crystal; space group; system; observed; theory; result
LuTe2; Immm; -; -; r²SCAN+rVV10; formation energy per atom -1.25 eV/atom
PbS; Cmcm; -; PbS (phase not stated): density = 7500 kg/m³ (cubic); PBEsol; ρ_calc 7.90 g/cc
LiBeF3; Ama2; -; -; r2SCAN; ε_inf 1.62
calcite-type CoCO3; -; -; volume = 9.37 Å³/atom (diffraction); r²SCAN+U; volume 9.4 Å³/atom
La2C2I; C2/c; -; -; r2SCAN; "current spin polarization (I_maj − I_min)/(I_maj + I_min) 0.0 %; lowest plasma frequency ωp along any direction 0.71 eV; plasma frequency maximized over polarization directions 4.48 eV; product of bulk resistivity and electron mean free path 24.4 10⁻¹⁶ Ω m²; ρλ along the best axis 14.6 10⁻¹⁶ Ω m²; highest ρλ among the transport axes 313.4 10⁻¹⁶ Ω m²"
GaBr3Cl6; R32; -; -; rev-vdW-DF2; "ρ_calc 2.73 g/cc; formation energy with respect to competing phases 117 meV/atom"
Cs2CaPbH6; P4/mmm; -; -; r²SCAN with independent particles and r²SCAN's gap; "independent-particle electronic dielectric constant 11.14; spread of the absorption onset energy E_onset between polarisations 1.89 eV"
LiMgIn; P63/mmc; -; -; PBEsol; "ρ_calc 4.05 g/cc; DOS at EF 0.33 per eV per atom"
K2BrClF2; C2/m; -; -; r²SCAN+rVV10; calculated Eg 3.14 eV
Na2Ti2Si2O9; Pbcn; -; -; HSE06; formation energy per atom -2.88 eV/atom
AgAlSnS4; I-4; -; -; r²SCAN+rVV10; "ρ_calc 3.88 g/cc; formation energy with respect to competing phases 42 meV/atom; E_coh 3.94 eV/atom"
AuSbTe; C2/c; -; -; HSE06; calculated lowest direct bandgap 0.73 eV
NaCuTe; P4/nmm; -; -; r²SCAN, of the electrons alone; "refractive index (RI) 2.737; birefringence 0.285"
NaRa4; I4/m; -; -; r2SCAN; volume 68.3 Å³/atom
cubic antiperovskite Mg3AsN; -; -; -; HSE06; ε(0) 30.8
LiNbF6; Fm-3m; gap: own, wavelength: 589, thickness: 500; -; r²SCAN with independent particles and r²SCAN's gap, at long wavelengths; "index of refraction n(λ → ∞) at the independent-particle level 1.54; independent-particle birefringence Δn in the long-wavelength limit 0.000"